1. Cd3HgSTe3 (space group #156): PET-MAD-S 1.6+D3(BJ) (machine-learned potential) volume 32 Å³/atom
2. Ba2SrO3 (space group #71), -3% axial strain in the [010] direction: r2SCAN lattice constant a 3.841 Å, lattice constant b 5.255 Å, lattice constant c 11.66 Å, density 5.788 g/cm³, mean distance to the nearest neighbour 2.625 Å, shortest distance from Ba to its first shell of neighbours 2.632 Å
3. Rb4CdP2 (space group #166): PET-MAD-S 1.6 (machine-learned potential) lowest optical phonon at the zone centre (negative if imaginary) 38.56 cm⁻¹, mean lattice thermal conductivity at 300 K 0.837 W/(m K), lattice thermal conductivity across the c axis at 300 K 0.880 W/(m K), lattice thermal conductivity along the c axis at 300 K 0.749 W/(m K), mean lattice thermal conductivity at 300 K with a single isotope of each element 0.839 W/(m K)
4. hexagonal-diamond Ge (space group #194), -1.2% (11-20) biaxial strain: SevenNet-l3i5 (machine-learned potential) (remark: without LO-TO splitting) top optical phonon 225 cm-1; vs expt.: unstrained Ge (4-layer polytype, P63/mmc): highest zone-centre phonon 299 cm⁻¹ (powder, Raman)